{"compound": "TiO₂(B)", "method": "MACE-MPA-0+D3(BJ) (machine-learned potential)", "volume [Å³/atom]": 12.1, "measured": "TiO2 (P42/mnm): volume = 10.39 Å³/atom (diffraction)"}
{"compound": "monoclinic Al2 Ga1", "space_group": "C2/m", "system": "neutral Ga-on-Al antisite (Ga_{Al}) (next to 6 Al and 6 Ga), 36-atom cell", "method": "PBEsol", "density of states within about 0.4 eV of the Fermi level [states/eV per atom]": 0.398}
{"compound": "spinel ZnGa₂O₄", "system": "neutral Ga-on-Zn antisite (Ga_{Zn}), 28-atom cell", "method": "PBEsol", "mean outward shift of the defect site's first shell of neighbours [Å]": -0.058, "largest shift of a host atom [Å]": 0.059}
{"compound": "cubic Al1 Co4 Ti3", "space_group": "Im-3m", "system": "Sn at the Al position (Sn_{Al}), 1 in 4", "method": "WC", "density of states within about 0.4 eV of the Fermi level [states/eV per atom]": 0.883, "spin polarisation near the Fermi level [%]": 21.89, "net spin moment of the cell [μB]": 9.195, "largest spin moment on one atom [μB]": 0.651}
{"compound": "rhombohedral Re1 S1 Te1", "space_group": "R3m", "method": "PBE", "density of states within about 0.2 eV of the Fermi level [states/eV per atom]": 0.818, "mean Fermi velocity [10⁵ m/s]": 2.890}
{"compound": "monoclinic Al1 B1 P2", "space_group": "Cm", "method": "r²SCAN+D4", "remark": "doubtful: it includes the strain energy of another functional's geometry", "energy of mixing from BP and AlP in the P63mc structure [meV/atom]": 181.8}
{"compound": "rhombohedral C1 N1 Ta1 Ti1", "space_group": "R3m", "system": "Sb at the Ta position (Sb_{Ta}), 1 in 7", "method": "PBEsol", "density of states within about 0.4 eV of the Fermi level [states/eV per atom]": 0.318}
{"compound": "CdO", "system": "(001) film, about 12 Å thick, with Mg for the outermost Cd", "method": "PBEsol", "ionization potential [eV]": 4.94}
{"compound": "quartz (SiO₂)", "space_group": "P3₂21", "system": "N at the O position (N_{O}), 1 in 18", "method": "SevenNet-0 (machine-learned potential)", "substitution energy [eV]": 5.46}
{"compound": "cubic ordered Si₀.₈₇₅Ge₀.₁₂₅", "space_group": "P-43m", "system": "neutral Ge-on-Si antisite (Ge_{Si}) (next to 1 Ge and 3 Si), 32-atom cell, Ge-rich", "method": "r2SCAN", "formation energy [eV]": 0.04}
{"compound": "monoclinic Ge2 Si2 Ti1 V1 (100)", "space_group": "C2", "system": "4.2 Å film", "method": "LDA", "remark": "doubtful: it includes the strain energy of another functional's geometry", "surface energy [J/m2]": 1.70}
{"compound": "orthorhombic Cu7 Pd1", "space_group": "Pmmm", "system": "neutral Cu-on-Pd antisite (Cu_{Pd}), 32-atom cell", "method": "r2SCAN", "density of states within about 0.4 eV of the Fermi level [states/eV per atom]": 0.276}
{"compound": "3R-WS₂", "system": "two-dimensional crystal, 2 layers", "method": "PBE", "remark": "doubtful", "ionization potential [eV]": 5.20, "measured": "WS2 (R3m): ionisation energy = 5.74 eV (film, 1 layer)"}
{"compound": "tetragonal As1 Fe1 Li1 (100)", "space_group": "P4/nmm", "system": "5.6 Å film", "method": "PBE", "remark": "doubtful", "work function [eV]": 4.13}
{"compound": "cubic Pt3 V1 (111)", "space_group": "Pm-3m", "system": "9.1 Å film", "method": "PBEsol", "density of states within about 0.2 eV of the Fermi level [states/eV per atom]": 1.230, "spin polarisation near the Fermi level [%]": 61.26, "largest spin moment on one atom [μB]": 1.262}
{"compound": "rhombohedral Li2 Si1", "space_group": "R-3m", "method": "PBE", "density of states within about 0.4 eV of the Fermi level [states/eV per atom]": 0.182}
{"compound": "tetragonal ordered Cd₀.₆Hg₀.₄Se (100)", "space_group": "I-4m2", "system": "4.3 Å film", "method": "PBEsol", "theoretical smallest direct gap [eV]": 1.468}
{"compound": "B1 N1", "system": "Ge at the B position (Ge_{B}) in a sheet, 1 in 16", "method": "PBE", "remark": "doubtful", "ionization potential [eV]": 5.00}
{"compound": "ferroelectric LiTaO₃ (11-20)", "space_group": "R3c", "system": "10.4 Å film", "method": "PBE", "ionization potential [eV]": 6.64}
{"compound": "rhombohedral S1 Se1 W1", "space_group": "R3m", "system": "two-dimensional crystal, 5 layers", "method": "PBE+D3(BJ)", "remark": "doubtful", "work function [eV]": 5.57}
{"compound": "rhombohedral Al2 La1 O6 Y1", "space_group": "R32", "system": "neutral Al vacancy (V_{Al}), 40-atom cell, from the pure elements", "method": "MACE-MPA-0 (machine-learned potential)", "formation energy [eV]": 11.17}
{"compound": "ZrCoBi", "space_group": "F-43m", "system": "neutral Bi vacancy, 24-atom cell, from the pure elements", "method": "MACE-MPA-0 (machine-learned potential)", "formation energy [eV]": 3.68}
{"compound": "orthorhombic ordered Hf₀.₅Zr₀.₅N", "space_group": "Pmma", "system": "Pb at the Hf position (Pb_{Hf}), 12.5% Pb", "method": "PBE", "density of states within about 0.4 eV of the Fermi level [states/eV per atom]": 0.268}
{"compound": "hexagonal Cl3 Zr1", "space_group": "P6₃/mcm", "system": "P at the Cl position (P_{Cl}), 1 in 18", "method": "rev-vdW-DF2", "remark": "doubtful", "density of states within about 0.4 eV of the Fermi level [states/eV per atom]": 0.118}
{"compound": "α-cristobalite-like CO₂", "method": "LDA", "lattice constant a [Å]": 3.986, "lattice constant c [Å]": 5.528, "density [g/cm³]": 3.327, "mean distance to the nearest neighbour [Å]": 1.367, "shortest distance between two atoms [Å]": 1.367, "measured": "CO2 (cubic, Pa-3): density = 1.56 g/cm³ (194 K)"}
{"compound": "rhombohedral As1 S3 Tl3", "space_group": "R3m", "system": "Se at the As position (Se_{As}), 1 in 4", "method": "optB86b-vdW", "remark": "doubtful: it includes the strain energy of another functional's geometry", "substitution energy [eV]": 1.47}
{"compound": "orthorhombic Co1 Ni1 Pt2", "space_group": "Cmmm", "method": "PET-OMat-S (machine-learned potential)", "volume [Å³/atom]": 13.4}
{"compound": "rhombohedral K1 Na1 O6 Sb2", "space_group": "R3", "system": "neutral Sb vacancy (V_{Sb}) (site 1 of 2), 30-atom cell, from the pure elements", "method": "PBE", "formation energy [eV]": 12.21}
{"compound": "orthorhombic Co1 Fe1 Pt2 (110)", "space_group": "Pmmm", "system": "4.3 Å film", "method": "EAM (force field)", "remark": "doubtful", "surface energy [J/m2]": 2.44}
{"compound": "orthorhombic ordered Si₀.₅Ge₀.₅O₂ (010)", "space_group": "Cmmm", "system": "6.2 Å film", "method": "PBE", "mean distance to the nearest neighbour [Å]": 1.801, "distance between the film's outermost nuclei [Å]": 5.655, "shortest distance between two atoms [Å]": 1.705}
{"compound": "beta-CuCl (11-20)", "system": "7.7 Å film", "method": "HSE06", "ionization potential [eV]": 6.30}
{"compound": "trigonal Ga4 N3 P1", "space_group": "P3m1", "method": "PBE", "remark": "doubtful: the cell and its end members may not have kept one structure", "energy of mixing from GaN and GaP in the P63mc structure [meV/atom]": 190.6}